Computed values

Calculations on Ni$_{2}$TiAl (space group Fm$\bar{3}$m) with HSE06 yield an E$_{f}$ of -0.64 eV atom⁻¹. With MVS, we obtain for TeO2 (space group Fdd2) (+4.5% shear strain between [100] and [010]) a theoretical direct gap E$_{g}$,dir of 4.556 eV. Measurements on unstrained TeO2 (alpha-TeO2 (paratellurite), P41212) find a smallest direct gap of 3.79 eV (powder, diffuse reflectance spectroscopy). With r2SCAN+rVV10, we obtain for CaSnCl$_{4}$ (space group C2/m) a theoretical electronic band gap of 3.20 eV. Calculations on LaPdCuZn (space group R3m) (-2.4% biaxial strain in the (11-20) plane) with GGA-PBEsol yield a frequency of the lowest Γ-point optical mode (negative values denote imaginary frequencies) of 85.45 cm⁻¹. Calculations on TiPTe (space group Immm) with WC yield an average DOS within approximately ±0.2 eV of the Fermi level of 0.123 states/eV per atom. With r²SCAN, we obtain for bcc vanadium metal (remark: doubtful) a resistivity ρ at 300 K of 30.0 μΩ-cm. Measurements on it find a resistivity of 20 μΩ cm (bcc, 298 K). With HSE06, we obtain for V$_{2}$NiSi (space group P4/mmm) a V/N of 11.9 Å^3/atom. With GGA-PBEsol, we obtain for Co$_{2}$AlSi (space group Fm$\bar{3}$m) a net spin moment of 0.28 Bohr magnetons per atom. With PET-OMAD-S (machine-learned potential), we obtain for RbK₂Bi (space group Fm-3m) an E$_{f}$ of -0.37 eV atom⁻¹. Calculations on monoclinic H$_{2}$CdO$_{2}$ with HSE06 yield a theoretical direct gap E$_{g}$,dir of 3.548 eV. With r²SCAN, we obtain for Y4In3GaSe2 (space group Pm) a V/N of 25.1 Å^3/atom. Calculations on ZnInGaSeS$_{2}$Te (space group P1) with GGA-PBEsol (remark: doubtful) yield an ε$_{s}$ of 11.2. With CAM-B3LYP, we obtain for HgTiO$_{3}$ (mercury titanate) (space group R$\bar{3}$) a max. Γ phonon freq. (computed cell) of 702.7 cm⁻¹. With r²SCAN, we obtain for VIrCo (space group P6$_{3}$/mmc) (+0.75% (0001) biaxial strain) a strain component in the direction normal to (0001) of -0.405 %. With LDA, we obtain for gray arsenic a V/N of 20.4 Å^3/atom. As measured, As (R-3m) has a volume of 21.33 Å³/atom (78 K, diffraction). With GGA-PBEsol, we obtain for Ta$_{3}$V$_{3}$CN$_{2}$ (space group P3m1) (remark: without LO-TO splitting) a maximum zone-center phonon frequency (no LO-TO splitting) of 677 cm⁻¹. Calculations on Ti$_{2}$Rh$_{4}$SiGe (space group Cmmm) (-0.75% (001) biaxial strain) with r²SCAN yield a frequency of the lowest Γ-point optical mode (negative values denote imaginary frequencies) of 18.77 cm⁻¹. Calculations on Ge$_{2}$InSbSe$_{5}$ (space group R3m) with rVV10 yield a V/N of 26.5 Å^3/atom. Calculations on MgAl$_{2}$HfN$_{4}$ (space group P2/m) with GGA-PBEsol yield a V/N of 9.6 Å^3/atom. With G0W0+BSE, we obtain for tetragonal barium dioxide (space group I4/mmm) (biaxially strained by -4.5% in the (110) plane, cell otherwise fixed) a binding energy E$_{bind}$ of the lowest momentum-direct exciton of 0.558 eV and an index of refraction n at a wavelength of 589 nm accounting for electron-hole attraction of 1.901. Measurements on unstrained BaO2 (I4/mmm) find a refractive index of 1.775 (at 589 nm, middle principal value). Calculations on Hf$_{2}$Mo$_{2}$CN$_{2}$ (space group Imm2) with BEEF-vdW yield an average DOS within approximately ±0.2 eV of the Fermi level of 0.487 states/eV per atom. With rVV10, we obtain for HfZr$_{2}$SiO$_{8}$ (space group I$\bar{4}$2m) (at 20 gigapascals) a theoretical electronic band gap of 4.23 eV. Calculations on NbMoGe4 (space group C2/m) with PET-OMat-S (machine-learned potential) yield an arithmetic mean of the Voigt and Reuss shear moduli of 108.4 GPa, a Young's modulus E in the Hill approximation of 258.5 GPa, a Poisson's ratio (Hill) of 0.192, a polycrystalline longitudinal elastic wave velocity v$_{l}$ of 5.857 km s⁻¹, a polycrystalline shear wave velocity of 3.615 km s⁻¹ and a Debye temperature from elastic wave velocities of 471.2 K. Calculations on FrScSe2 (space group R-3m) (on the lattice of FrLuSe2) with HSE06 yield a theoretical electronic band gap of 2.42 eV. With OFR2, we obtain for BaPdAlSi₂ (space group I4mm) a V/N of 20.4 Å^3/atom. Calculations on NaCaAt$_{3}$ (space group P6$_{3}$/mmc) with PET-MAD-S 1.6 (machine-learned potential) yield a frequency of the lowest Γ-point optical mode (negative values denote imaginary frequencies) of -80.43 cm⁻¹. Calculations on Hg$_{3}$GeS$_{4}$ (space group P1) with rVV10 yield a V/N of 24.8 Å^3/atom. Calculations on V$_{3}$Sn (space group P4/mmm) with GGA-PBEsol yield an e-ph resistivity at 300 K (I ∥ ab) of 35.07 μΩ-cm, a phonon resistivity ρ$_{ph}$ parallel to c at T = 300 K of 50.52 μΩ-cm, a λ$_{ep}$ of 0.368 and an electron mean free path (EMFP) at 300 K of 3.456 nm. As measured, V3Sn (A15, Pm-3n) has an electron–phonon coupling constant of 0.52 (by McMillan's formula). With GGA-PBEsol, we obtain for MgZn$_{2}$In$_{2}$O$_{6}$ (space group R3m) (-1% (11$\bar{2}$0) biaxial strain) a V/N of 12.6 Å^3/atom. With GGA-PBEsol, we obtain for MgP$_{2}$ (space group Pna2$_{1}$) a polycrystalline shear wave velocity of 3.203 km s⁻¹ and a Debye temperature from elastic wave velocities of 376.6 K. Calculations on CaNiZnSi$_{2}$ (space group I$\bar{4}$m2) with MS-B86bl yield a V/N of 16.4 Å^3/atom. Calculations on Nb2H (space group C222) with HSE06 yield a theoretical electronic band gap of 0.00 eV.